DFT results

Ca2CuO3 (Immm)
functional: BEEF-vdW
spin moment at the Cu site: 0.30 μ_B
expt.: ordered moment 0.09 μB (quasi one-dimensional corner-sharing Cu-O chain structure, single crystal, for Cu, zero-field muon spin relaxation)

BaSm2CuO5 (Pnma)
functional: B3LYP
remark: 4f moments left out
spin moment at the Cu site: 0.67 μ_B

T′-Nd2CuO4
functional: BLYP
remark: 4f moments left out
spin moment at the Cu site: 0.00 μ_B
expt.: ordered moment 0.46 μB (for Cu, neutron scattering)

Ba2YCu3O7 (Pmmm)
functional: MS2
spin moment at the Cu site: 0.51 μ_B

CuAs2O4 (P42/mbc)
functional: GGA-PBE
spin moment at the Cu site: 0.61 μ_B

dolerophanite (Cu2O(SO4))
functional: r2SCAN+D3
spin moment at the Cu site: 0.65 μ_B
expt.: ordered moment 0.86 μB (monoclinic dolerophanite, for Cu, 1.5 K, neutron powder diffraction)

chalcanthite (CuSO4·5H2O)
functional: GGA-PBEsol
spin moment at the Cu site: 0.68 μ_B

CuCd(SeO3)2 (P2_1/c)
functional: vdW-DF3-opt2
spin moment at the Cu site: 0.58 μ_B

green phase BaTm2CuO5
functional: r2SCAN0
remark: 4f moments left out
spin moment at the Cu site: 0.75 μ_B

triclinic CuWO4
functional: rev-vdW-DF2
spin moment at the Cu site: 0.55 μ_B
expt.: ordered moment 0.67 μB (for Cu)

copper metaborate CuB2O4
functional: GGA-PBE
spin moment at the Cu site: 0.64 μ_B

BaNd2CuO5 (P4/mbm)
functional: r2SCAN+D3
remark: 4f moments left out
spin moment at the Cu site: 0.61 μ_B

paramelaconite (Cu4O3)
functional: GGA-PBE
spin moment at the Cu site: 0.42 μ_B
expt.: ordered moment 0.46 μB (for Cu, on Cu²⁺, the only magnetic site, by neutron diffraction, on a natural single crystal)

green phase BaEr2CuO5
functional: r2SCAN0
remark: 4f moments left out
spin moment at the Cu site: 0.75 μ_B

orthorhombic CuGeO3 (Pmma)
functional: GGA-PBEsol
spin moment at the Cu site: 0.55 μ_B

BiCu3O2(SeO3)2Cl (Pmmn)
functional: revPBE
spin moment at the Cu site: 0.58 μ_B